Computed values

In the lab, undoped SiSe2 (phase not stated) shows a band gap of 2.4 eV. We ran HSE06+D3(BJ) on Re substituting for Si in orthorhombic SiSe2 (space group Ibam) (1 in 16) and found that its calculated largest energy gap near the Fermi level is 1.253 eV, its calculated highest occupied to lowest unoccupied eigenvalue gap is 1.253 eV, its total spin magnetic moment of the cell is 1 μB and its largest on-site spin moment is 0.613 μB.

When a neutral lithium vacancy (V(Li)) in tetragonal Li2HgBr4 (space group P-42m) (28-atom cell) is calculated with HSE, the calculated largest energy gap near the Fermi level is 2.835 eV, the calculated highest occupied to lowest unoccupied eigenvalue gap is 0.038 eV, the total spin magnetic moment of the cell is 1 μB and the largest on-site spin moment is 0.175 μB.

We ran TASK on an antimony atom occupying a sulfur lattice site (Sb(S)) (site 1 of 2) in monoclinic Pb4S2SeTe (space group Pm) (1 in 8) and found that its calculated largest energy gap near the Fermi level is 1.029 eV and its calculated highest occupied to lowest unoccupied eigenvalue gap is 0.000 eV.

When a bromine atom occupying an iodine lattice site (Br(I)) (5-fold site) in orthorhombic CsCaI3 (space group Cmcm) (1 in 18) is calculated with DD-RSH-CAM, the calculated largest energy gap near the Fermi level is 5.697 eV and the calculated highest occupied to lowest unoccupied eigenvalue gap is 5.697 eV.

We ran HSE on monoclinic Y12Sc12ON23 (space group C2) and found that its calculated largest energy gap near the Fermi level is 1.007 eV and its calculated highest occupied to lowest unoccupied eigenvalue gap is 0.000 eV.

We ran HSE on a selenium atom occupying a tellurium lattice site (Se(Te)) (site 1 of 5) in monoclinic Mg2Cd2ZnTe5 (space group Cm) (1 in 15) and found that its calculated largest energy gap near the Fermi level is 1.953 eV and its calculated highest occupied to lowest unoccupied eigenvalue gap is 1.953 eV.

We ran LAK on NaLiBa2H6 (space group P4/mmm) and found that its calculated largest energy gap near the Fermi level is 2.974 eV and its calculated highest occupied to lowest unoccupied eigenvalue gap is 2.974 eV.

When a neutral oxygen vacancy (V(O)) (next to 2 Ge) in melilite Sr2CoGe2O7 (48-atom cell) is calculated with HSE, the calculated largest energy gap near the Fermi level is 3.692 eV, the calculated highest occupied to lowest unoccupied eigenvalue gap is 3.692 eV, the total spin magnetic moment of the cell is 12 μB and the largest on-site spin moment is 2.608 μB.

We ran HSE on a neutral gold vacancy (V(Au)) in hexagonal AgAuAl2O4 (space group P-6m2) (32-atom cell) and found that its calculated largest energy gap near the Fermi level is 1.847 eV and its calculated highest occupied to lowest unoccupied eigenvalue gap is 0.000 eV.

We ran r²SCAN on monoclinic MgZn2S3 (space group Cm) and found that its calculated largest energy gap near the Fermi level is 3.112 eV and its calculated highest occupied to lowest unoccupied eigenvalue gap is 3.112 eV.

In experiments on undoped Mg2SiO4 (Pnma), the optical gap is 8.4 eV (optical absorption and reflectivity). We ran LDA on Pd substituting for Mg (site 1 of 2) in Mg2SiO4 (space group P-3m1) (1 in 8) (remark: doubtful) and found that its calculated largest energy gap near the Fermi level is 1.775 eV.

Measurements on Cd2ZnSe3 (alloy, P63mc) find a band gap of 1.99 eV (295 K, photoluminescence). We ran GGA-PBEsol on orthorhombic Cd2ZnSe3 (space group Imm2) and found that its calculated largest energy gap near the Fermi level is 0.627 eV and its calculated highest occupied to lowest unoccupied eigenvalue gap is 0.627 eV.